Simulation summary

With derived from AMSET without the carriers' screening of phonons (r2SCAN's bands fitted to HSE06's, with spin-orbit coupling), and from the phonons' Boltzmann equation (r2SCAN), we obtain for barium polonide (No. 225) a ZT_max (p-type, T = 600 K, κph scaled from 300 K) of 0.1114. Calculations on the NdGeSi (001) surface (No. 74) with r2SCAN yield a surface energy σ of 0.66 J/m^2. Calculations on the sodium manganese fluoride NaMnF4 (No. 14) with HSE06 yield a Δn at 193 nm (HSE06 bands) of 0.280 and a real part of the complex refractive index at 193 nm from HSE06 bands of 1.67. Calculations on the titanium niobium oxide TiNb2O6 (No. 150) with r2SCAN yield a cell volume per atom of 11.2 A^3/atom. Calculations on Ac2TeSe (R-3m) with r2SCAN+rVV10 yield a cell volume per atom of 34.1 A^3/atom. Calculations on the palladium telluride Pd2Te (No. 62) with r2SCAN+rVV10 yield a theoretical density of 10.04 g/cc, a formation energy ΔEcp relative to the most competing phases of 27 meV/atom, a cohesion energy of 4.09 eV atom⁻¹ and a DOS at EF of 0.48 per eV per atom. With r2SCAN, with independent particles, we obtain for Ti6ON2 (No. 58) a k (film, λ = 365 nm) of 2.40 and a refractive index n of the film at 365 nm of 2.23. With r2SCAN, we obtain for GaP3O9 (Cc) a cell volume per atom of 12.0 A^3/atom. Calculations on CuIn2PS2 (I-4m2) with Boltzmann equation in r2SCAN yield a relative coherence contribution to the lattice thermal conductivity at 300 K (BTE, r2SCAN) of 1.19 %, an anisotropy factor κ_lat(max)/κ_lat(min) at T = 300 K from the BTE with the r2SCAN meta-GGA of 1.33, a lowest principal lattice thermal conductivity at 300 K from the phonon Boltzmann equation with r2SCAN force constants of 6.56 W m-1 K-1, a mean phonon Γ/ω at 300 K (r2SCAN BTE) of 1.88 % and an isotropic average of the lattice thermal conductivity at 300 K at the r2SCAN level of 8.02 W m-1 K-1. As measured, Al2SiO5 (Pnnm) has a volume of 10.70 Å³/atom (298 K, diffraction). With HSE06, we obtain for andalusite (Al2SiO5) a cell volume per atom of 10.7 A^3/atom. Calculations on the hafnium vanadium silicide Hf5VSi4 (No. 83) with r2SCAN yield a cell volume per atom of 17.3 A^3/atom. Calculations on Al4CON2 (No. 31) with r2SCAN yield a theoretical density of 3.17 g/cc, a formation energy ΔEcp relative to the most competing phases of 48 meV/atom and a cohesion energy of 5.83 eV atom⁻¹. Calculations on CuMnGaS3 (Cm) with HSE06 yield a calculated direct band gap of 2.06 eV and a calculated band gap with SOC of 2.05 eV. In experiments on ZnSe (F-43m), the band gap is 2.71 eV (zincblende, 300 K) and the band gap is 2.7 eV (p-type). With HSE06, we obtain for zinc selenide a calculated direct band gap of 2.42 eV and a calculated band gap with SOC of 2.28 eV. With HSE06, we obtain for the thallium lead oxide Tl2PbO4 (No. 227) a calculated direct band gap of 2.28 eV. Calculations on RhLaTeO6 (No. 149) (temperature: 300) with r2SCAN+rVV10 yield a highest principal lattice thermal conductivity (LTC) at 300 K from an r2SCAN phonon BTE calculation of 9.25 W m-1 K-1, a κL (avg., isotopically pure, 300 K, r2SCAN-BTE) of 8.55 W m-1 K-1, a Γ_4ph/Γ_total of heat-carrying phonons at 300 K (r2SCAN, BTE) of 4.0 %, a r2SCAN BTE mean free path Λ50 at 50% thermal conductivity accumulation at 300 K of 32.4 nm, a κL along a at 300 K (BTE, r2SCAN) of 9.25 W m-1 K-1 and a b-axis lattice thermal conductivity at 300 K from the Boltzmann transport equation with r2SCAN of 9.25 W m-1 K-1. With r2SCAN, we obtain for the PbBe2SiP4 (114) surface (No. 82) a surface energy σ of 0.86 J/m^2. Calculations on the δ-tungsten mononitride (10-12) surface with PBEsol yield a surface energy σ of 1.59 J/m^2. With strained cells' stresses (r2SCAN+rVV10), we obtain for CsAgCl4 (C2/c) a longitudinal modulus CL as entered in AMSET of 21 GPa. With Boltzmann equation in r2SCAN, with Mg's mass set to 112.4, we obtain for the magnesium manganese telluride Mg3MnTe4 (No. 115) (temperature: 300, grain: 50, mass of: Mg, mass: 112.4) (remark: without scattering by spins) a b-direction κph at 300 K from the Peierls–Boltzmann equation at the r²SCAN level, with one element assigned a different atomic mass of 7.49 W m-1 K-1, a c-axis lattice thermal conductivity at 300 K from the Boltzmann transport equation in r2SCAN with the atomic mass of one element altered of 7.02 W m-1 K-1 and a mean phonon thermal conductivity κph for 50 nm grains at 300 K from the Boltzmann transport equation with r2SCAN force constants and an altered mass for one atomic species of 2.53 W m-1 K-1. Calculations on the barium copper scandium oxide Ba2CuScO4 (No. 123) with Boltzmann equation in r2SCAN+U yield a wave-like tunneling fraction of the lattice thermal conductivity at 300 K from the Boltzmann transport equation with r2SCAN+U of 6.73 %, a lattice thermal conductivity anisotropy κ_max/κ_min at 300 K (r2SCAN+U, BTE) of 1.28, a smallest principal value of the lattice thermal conductivity tensor at 300 K from the Boltzmann transport equation with r²SCAN+U of 3.40 W m-1 K-1, a mean relative phonon linewidth at 300 K (BTE, r2SCAN+U) of 3.93 % and a Tr(κph)/3 at 300 K from the phonon Boltzmann equation at the r2SCAN+U level of 4.03 W m-1 K-1. Calculations on cesium magnesium phosphate (No. 62) with r2SCAN yield a calculated band gap Eg of 5.28 eV. Calculations on HgZn2Te3 (Cc) (temperature: 300, grain: 20) with PBEsol yield a κL in the highest-conductivity direction (BTE, PBEsol, 300 K) of 2.43 W m-1 K-1, an average κL at 300 K without isotope scattering (PBEsol, phonon BTE) of 2.26 W m-1 K-1, a 4ph share of the total scattering rate of heat-carrying phonons in a PBEsol phonon BTE calculation at 300 K of 23.5 %, a MFP above which phonons contribute half of κL at 300 K from the Boltzmann transport equation with PBEsol of 151.5 nm, a PBEsol lattice thermal conductivity κa at T = 300 K from the Peierls–Boltzmann equation of 2.42 W m-1 K-1 and a lattice thermal conductivity along the b axis at 300 K from the Boltzmann transport equation with PBEsol of 1.98 W m-1 K-1. Calculations on Y8P3S4 (No. 12) with r2SCAN yield a cell volume per atom of 23.0 A^3/atom.